WC predicts that beta-TaNO in P2$_{1}$/c has a calculated energy band gap of 1.91 eV. Measurements on TaNO (P21/c) find a band gap of 2.4 eV (powder, diffuse reflectance).
r2SCAN+SOC predicts that N2 S2 Sr5 in C2/m has an average volume per atom of 25.2 Å^3/atom.
DD-r2SCANH+SOC predicts that HgMg3Se4 in P-43m has a calculated energy band gap of 2.73 eV.
PBEsol+D3(BJ) gives KCaAs in P4/nmm (on the lattice of KCaP) a calculated energy band gap of 1.86 eV.
r²SCAN predicts that ordered ZnSn$_{0.5}$Si$_{0.5}$N$_{2}$ in I$\bar{4}$ has a unit cell dimension a of 4.589 Å, a lattice parameter c of 8.936 Å, a mass per unit volume of 5.888 g cm⁻³ and an average nearest-neighbor distance of 1.867 Å.
GGA-PBEsol gives ordered Mg$_{0.25}$Cd$_{0.25}$Hg$_{0.5}$Se in Pm a Hill shear modulus of 14.02 GPa, a polycrystalline Young's modulus (Hill) of 38.46 GPa, a Poisson's ratio (Voigt–Reuss–Hill average) of 0.371, a longitudinal wave speed c$_{L}$ in a polycrystal of 3.290 km/s and a transverse sound velocity v$_{t}$ of the polycrystalline aggregate of 1.488 km/s.
HISS+SOC gives ordered AgIn$_{0.5}$Ga$_{0.5}$Se$_{0.5}$Te$_{1.5}$ in P1 (under 4 GPa) an average volume per atom of 28.5 Å^3/atom.
PET-MAD-S 1.6 (machine-learned potential) gives ordered Ti$_{0.5}$Zr$_{1.5}$NbN$_{3}$ in P$\bar{6}$m2 (remark: without LO-TO splitting) a highest Γ-point phonon frequency of 671 cm-1.
GGA-PBEsol gives gallium(III) oxide in Pnma (remark: doubtful: the cells may differ in a second way, such as a distortion that only some of them made, so their differences needn't come from the stated change) an average volume per atom of 11.8 Å^3/atom. In the lab, Ga2O3 (C2/m) shows a volume of 10.44 Å³/atom (273 K, diffraction).
HSE06 predicts that Li4CuPBrCl in Imm2 has a calculated direct gap E$_{g}$,dir of 2.045 eV.
HSE06 predicts that Al3 As1 Ga1 N2 Sb1 in Pmm2 has an average volume per atom of 18.1 Å^3/atom.
r2SCAN+D3(BJ) gives Mg2 Ti3 in R$\bar{3}$m ((0001)-plane biaxial strain: -2.4%) a net magnetic moment μ of 0.41 Bohr magnetons per atom.
GGA-PBEsol predicts that ordered HgSe$_{0.8}$Te$_{0.2}$ in R3m (remark: without LO-TO splitting) has a highest Γ-point phonon frequency of 174 cm-1.
HISS predicts that Li1 Ti2 in I4/mmm (cell parameters taken from Ti$_{2}$Ag) has a density of states within about 0.2 eV of the Fermi energy of 0.408 states/eV per atom and a Fermi velocity averaged over the Fermi surface of 4.831 10⁵ m/s.
GGA-PBEsol predicts that In3 N1 P2 in Imm2 has an average volume per atom of 21.6 Å^3/atom.
SevenNet-l3i5 (machine-learned potential) gives Ag1 Bi1 O2 in C2/m an average volume per atom of 19.2 Å^3/atom.
LDA predicts that HfNb2TaC4 in Pmmm has a density of states within about 0.2 eV of the Fermi energy of 0.355 states/eV per atom.
GGA-PBEsol predicts that Sc2AsTe in P63/mmc (-2% biaxial strain in the (0001) plane) has a lowest Γ-point phonon frequency excluding acoustic modes (imaginary reported as negative) of 83.65 cm-1.
r²SCAN predicts that Cu2 Ti1 in Cmcm has an average volume per atom of 13.1 Å^3/atom.
mBJ predicts that ordered Hg$_{0.5}$Cd$_{0.5}$Se$_{0.25}$Te$_{0.75}$ in Fmm2 has a calculated direct gap E$_{g}$,dir of 0.751 eV.
HSE06 predicts that Hf2 Pd1 Ru1 in Fm$\bar{3}$m has a lowest Γ-point phonon frequency excluding acoustic modes (imaginary reported as negative) of 107.4 cm-1.
PBEsol+DMFT gives VCo2Zn in P4/mmm a largest screened d-shell local moment in the paramagnetic phase of 0.309 Bohr magnetons, a maximum equal-time d-shell moment of 1.845 Bohr magnetons and an effective mass enhancement of 1.532.
GGA-PBEsol gives Au1 Ni4 Ti1 in F$\bar{4}$3m a lowest Γ-point phonon frequency excluding acoustic modes (imaginary reported as negative) of 109.8 cm-1.
GGA-PBEsol gives ScTiAu2 in P4/mmm a bulk modulus of 133 GPa.
EAM (force field) gives Co1 Mo3 in Immm a lowest Γ-point phonon frequency excluding acoustic modes (imaginary reported as negative) of 134.5 cm-1.
PET-MAD-S 1.6 (machine-learned potential) predicts that Au1 Cu2 Zn1 in Pmmm has a Hill shear modulus of 40.16 GPa, a polycrystalline Young's modulus (Hill) of 108.7 GPa, a Poisson's ratio (Voigt–Reuss–Hill average) of 0.354, a longitudinal wave speed c$_{L}$ in a polycrystal of 3.860 km/s, a transverse sound velocity v$_{t}$ of the polycrystalline aggregate of 1.836 km/s and a Debye temperature from elastic constants of 257.8 K.
HSE06 gives Br2 Cd1 Cl2 K2 in I4/mmm a lowest Γ-point phonon frequency excluding acoustic modes (imaginary reported as negative) of 29.82 cm-1.
GGA-PBEsol gives Ag7Cu in Fmmm a Debye temperature from elastic constants of 233.6 K.
GAM gives ordered MgInBr$_{0.5}$Cl$_{2.5}$ in I4/mmm a bulk modulus of 31 GPa.
HSE03+SOC gives Mo1 N6 W2 in C222 a calculated direct gap E$_{g}$,dir of 1.342 eV.
GGA-PBEsol predicts that O1 Rb1 in Immm has an average volume per atom of 21.7 Å^3/atom.
GGA-PBEsol predicts that ordered Cs$_{0.5}$K$_{1.5}$AuSb in Pm has a lowest Γ-point phonon frequency excluding acoustic modes (imaginary reported as negative) of 31.35 cm-1.